Computed values

compound; symmetry; system; measured; functional; cell volume per atom [Å³/atom]
fcc rhodium metal; -; -; volume 13.75 Å³/atom (diffraction); revPBE; 14.3
CuPt-ordered GaInSb₂; R3m; under an applied pressure of 2 GPa; -; PBE; 32.3